Simulation summary

We ran GGA-PBE on rhombohedral CuCdC2O6 (R-3) and found that its volume is 10.8 Å^3/atom.

When hexagonal Ti2InC (P63/mmc) (external pressure of 12 GPa) is calculated with CHGNet 0.3.0 (machine-learned potential), the volume is 14.1 Å^3/atom.

When tetragonal KLaCd2O4 (P4/mmm) (uniaxially strained by -0.5% along [100]) is calculated with GGA-PBEsol, the volume is 16.0 Å^3/atom.

When Pt3PdGeSi3 (Pm) (-1.5% biaxial strain in the (100) plane) is calculated with vdW-DF2, the volume is 17.4 Å^3/atom.

We ran GGA-PBE on cubic PdO2 (Fm-3m) and found that its volume is 10.4 Å^3/atom.

We ran r²SCAN on orthorhombic MoReS2Te2 (Imm2) (under biaxial strain of -1.2% in the (001) plane) and found that its volume is 21.9 Å^3/atom.

When β-InSe (under biaxial strain of -0.8% in the (0001) plane) is calculated with r2SCAN+D4, the volume is 29.6 Å^3/atom.

When ZrPtSi (Pnma) is calculated with GGA-PBEsol, the volume is 16.1 Å^3/atom. Experimentally, it has a volume of 16.17 Å³/atom (295 K, diffraction).